Computed values

* PtNi3 (space group Cmmm): MACE-MPA-0 (machine-learned potential) volume 12.3 Å³ per atom
* SiSn (space group Pm-3m): r²SCAN volume 20.9 Å³ per atom
* cubic cesium lead trichloride: PET-OMAD-S (machine-learned potential) volume 35.4 Å³ per atom; vs expt.: volume 35.22 Å³/atom (diffraction)
* SrCr2F8 (space group C2/m): PBE+U volume 11.8 Å³ per atom
* NbTaCr2N2 (space group P4mm): GGA-PBE (remark: doubtful) volume 11.2 Å³ per atom
* K2TaNbO6 (space group R3m), biaxial ε∥ = -4.5%, (11-20) plane: DFT-LDA volume 11.7 Å³ per atom
* InGa3As2Sb2 (space group P3m1), biaxial ε∥ = +2.4%, (0001) plane: r²SCAN volume 28.4 Å³ per atom
* Mo2CuAl (space group P4/mmm): GGA-PBE volume 14.6 Å³ per atom
* SbB5N6 (space group P3m1): GFN1-xTB (tight binding) volume 7.4 Å³ per atom
* Al2LuScO6 (space group P-6m2): SevenNet-l3i5 (machine-learned potential) volume 12.0 Å³ per atom
* Al5P4As (space group R3m): AM05 volume 21.3 Å³ per atom
* In3PAs2 (space group Pmm2), -2% biaxial strain in the (001) plane: GGA-PBEsol volume 26.7 Å³ per atom
* B2 NiAl (space group Pm-3m): CHGNet 0.3.0 (machine-learned potential) volume 12.0 Å³ per atom; vs expt.: volume 11.96 Å³/atom (diffraction)
* BiNiO3 (bismuth nickelate) (space group R3c): MACE-MPA-0 (machine-learned potential) (remark: doubtful: it relaxed to a cell whose proportions differ from the given one's by over 8%) volume 12.7 Å³ per atom
* Zr2Ag (space group I4/mmm), at p = 1.5 GPa: GGA-PBEsol volume 20.3 Å³ per atom; vs expt.: Zr2Ag (I4/mmm) at ambient pressure: volume 21.08 Å³/atom (diffraction)
* Mg4SSeTe2 (space group P-42m), biaxial ε∥ = -0.5%, (001) plane: MACE-MPA-0 (machine-learned potential) volume 29.5 Å³ per atom
* Sn2Ge3Si3 (space group Pm), biaxial ε∥ = +1.2%, (001) plane: PET-OMAD-S (machine-learned potential) volume 24.8 Å³ per atom
* SrPbSn2O6 (space group P4/mmm): r²SCAN volume 13.5 Å³ per atom
* Ti2NbVN4 (space group Pmmm), biaxial ε∥ = -2%, (001) plane: GFN1-xTB (tight binding) volume 8.1 Å³ per atom
* SnGeSbGaTe5 (space group P3m1): rVV10 volume 31.1 Å³ per atom
* Sc7InN8 (space group P2/m), -1.2% uniaxial strain along [001]: GGA-PBE volume 11.6 Å³ per atom
* BaSnS2 (space group P21/c), +2% uniaxial deformation along [010]: MACE-MPA-0 (machine-learned potential) volume 31.0 Å³ per atom; vs expt.: unstrained BaSnS2 (P21/c): volume 28.57 Å³/atom (diffraction)
* TaNbS5 (space group I4mm): DFT-LDA volume 32.9 Å³ per atom
* wurtzite indium(III) antimonide: PW91 volume 36.3 Å³ per atom; vs expt.: InSb (F-43m): volume 34.12 Å³/atom (diffraction)
* CoNi4Si10 (space group I4/mmm), biaxial ε∥ = +0.5%, (001) plane: GGA-PBE volume 13.3 Å³ per atom
* Zr3NbC4 (space group R-3m), -0.5% biaxial strain in the (0001) plane: PET-OMAD-S (machine-learned potential) volume 12.1 Å³ per atom
* AuTe2I (space group Pmma), biaxial ε∥ = +1.5%, (010) plane: MACE-MPA-0 (machine-learned potential) volume 34.8 Å³ per atom; vs expt.: unstrained AuTe2I (Pmma): volume 30.24 Å³/atom (diffraction)
* AgAlB4C4 (space group P2/m): PET-OMAD-S (machine-learned potential) volume 9.4 Å³ per atom
* Al6N5As (space group Cm): PET-OMat-S (machine-learned potential) volume 12.2 Å³ per atom
* Os2CdZn4Ga (space group R-3m), at p = 16 GPa: DFT-LDA volume 12.8 Å³ per atom
* GaAl2PAs2 (space group P3m1): SevenNet-0+D3(BJ) (machine-learned potential) volume 21.9 Å³ per atom
* m-hafnium dioxide: DFT-LDA volume 11.0 Å³ per atom; vs expt.: volume 11.53 Å³/atom (diffraction)